ordered Sn0.5Ge0.5Se0.5Te0.5 (space group R3m, no. 160) | r2SCAN | energy relative to the R-3m ordering with 25% unlike pairs: -29.34 meV atom⁻¹
Ca1 Cl6 Si1 (space group Fm-3m, no. 225) | r2SCAN | electron effective mass m*: 0.48 m_0
V6NiBi2 (space group P-62m) | PBEsol | density of states within about 0.2 eV of the Fermi energy: 1.153 states/eV per atom | G_Hill: 41.63 GPa | isotropic Young's modulus in the Voigt–Reuss–Hill (VRH) scheme: 113.5 GPa | elastic stiffness coefficient c11: 198.8 GPa | elastic stiffness coefficient c12: 124.2 GPa | elastic stiffness coefficient c13: 106.0 GPa
UPt2In (space group I4/mmm), +3% biaxial strain in the (001) plane | HISS | magnetization M: 0.0 Bohr magnetons per atom
Li1 Pd8 (space group I4/mmm, no. 139), in the Pd8Cu lattice | HSE03 | density of states within about 0.2 eV of the Fermi energy: 0.964 states/eV per atom
Nb3 S6 Se2 V1 (space group P3m1, no. 156) | LDA | density of states within about 0.4 eV of the Fermi energy: 0.687 states/eV per atom | DOS spin polarization near E_F: -3.10 % | largest local spin magnetic moment μ_spin: 0.712 μB
Ge1 O5 Sr3 (space group P-43m, no. 215) | rSCAN | average volume per atom: 17 Å³/atom
ordered Sr0.5Ca0.5Ni2F6 (space group C2/m, no. 12), (001)-plane biaxial strain: +2% | r2SCAN | average volume per atom: 13 Å³/atom
Ba2Ga3Al4Ge (space group P-4m2), +1.5% biaxial strain in the (001) plane | HSE03 | average volume per atom: 23 Å³/atom
Ag3 P11 (space group Cm, no. 8) | HSE06 | calculated smallest direct gap: 1.903 eV
Ag6 Nb1 S8 Sb1 (space group P-4m2, no. 115) | DD-RSH-CAM | calculated E_g: 3.5 eV
IrCuO4 (space group Cmmm) | N12 | density of states within about 0.2 eV of the Fermi energy: 0.646 states/eV per atom | DOS spin polarization near E_F: 30.30 % | largest local spin magnetic moment μ_spin: 0.135 μB
ordered MnAl1.5Ga1.5 (space group P2/m, no. 10) | PET-OMat-S (machine-learned potential) | average volume per atom: 14 Å³/atom
TeAsBr (space group C2/m), on the lattice of TeAsI | evGW0@r2SCAN | calculated smallest direct gap: 1.805 eV
Cs2PdF3Br (space group Amm2) | SevenNet-0+D3(BJ) (machine-learned potential) | E_form: -2.0 eV per atom
B2 Ba1 Hf1 O6 (space group R-3, no. 148) | r2SCAN | electron effective mass m*: 1.18 m_0
Br1 Fe1 O2 (space group C2/m, no. 12), in the FeO2I lattice | r2SCAN | largest local spin magnetic moment μ_spin: 4.033 μB
Bi2 In1 (space group P6/mmm, no. 191), +1.6% uniaxial strain parallel to [1-100] | SCAN | density of states within about 0.2 eV of the Fermi energy: 0.484 states/eV per atom | average Fermi velocity: 10.57 10⁵ m/s
Al1 Cu1 Pt1 Ru1 (space group F-43m, no. 216) | PBEsol | average volume per atom: 14 Å³/atom
Br1 C2 Cs1 N2 Pd1 (space group I4/mmm, no. 139), under 2 GPa | r2SCAN | average volume per atom: 23 Å³/atom
Al1 Hf3 (space group Pm-3n, no. 223) | HSE06 | G_Hill: 59.12 GPa | isotropic Young's modulus in the Voigt–Reuss–Hill (VRH) scheme: 149.7 GPa | elastic stiffness coefficient c11: 202.5 GPa | elastic stiffness coefficient c12: 58.92 GPa | elastic stiffness coefficient c44: 51.90 GPa | Poisson's ratio (Voigt–Reuss–Hill average): 0.266
Ag6 Cd1 Ga1 (space group P4/mmm, no. 123) | HSE06 | average volume per atom: 18 Å³/atom
Li7 O6 Ta1 (space group R3, no. 146), (10-10)-plane biaxial strain: +0.5% | PBEsol (remark: doubtful) | electron effective mass m*: 2.40 m_0
BaCu3O4 (space group Cmmm) | OFR2 (remark: doubtful) | magnetization M: 0.1 Bohr magnetons per atom
MgGa3 (space group Pm-3m) | PBEsol | density of states within about 0.2 eV of the Fermi energy: 0.352 states/eV per atom
KCoC4O4 (space group I-4) | PET-OMat-S (machine-learned potential) | min. optical phonon freq. at Γ (imag. as negative): 64.05 cm^-1
Pd3 Rh1 (space group Cmmm, no. 65) | HSE06 | calculated E_g: 0.0 eV
C6H16O14 (space group P-1), at 1 GPa | r2SCAN+D3(BJ) | average volume per atom: 7 Å³/atom [experiment: C6H16O14 (P-1) at ambient pressure: volume = 7.50 Å³/atom (295 K, diffraction)]
Ag1 P1 Se1 (space group Pnma, no. 62), +1.6% (001) biaxial strain, out-of-plane dimension fixed | MVS | density of states within about 0.4 eV of the Fermi energy: 0.110 states/eV per atom
Mg1 Ta8 (space group I4/mmm, no. 139) | PET-OMAD-S (machine-learned potential) | min. optical phonon freq. at Γ (imag. as negative): 47.95 cm^-1
ordered NaNbSe1.5S0.5 (space group P3m1, no. 156) | WC | calculated E_g: 0.5 eV
Hf1 Te6 Ti1 V1 (space group P3m1, no. 156), (0001)-plane biaxial strain: +0.8% | rev-vdW-DF2 | magnetization M: 0.1 Bohr magnetons per atom